Simulation summary

According to DFT (r2SCAN), 2H-silicon carbide (#186) (+0.8% (11-20) biaxial strain) has a V/N of 10.5 Å³/atom. When unstrained SiC (P63mc) is measured, the volume is 10.34 Å³/atom (diffraction).
According to DFT (LDA), In2NbVO8 (P2) has a V/N of 11.2 Å³/atom.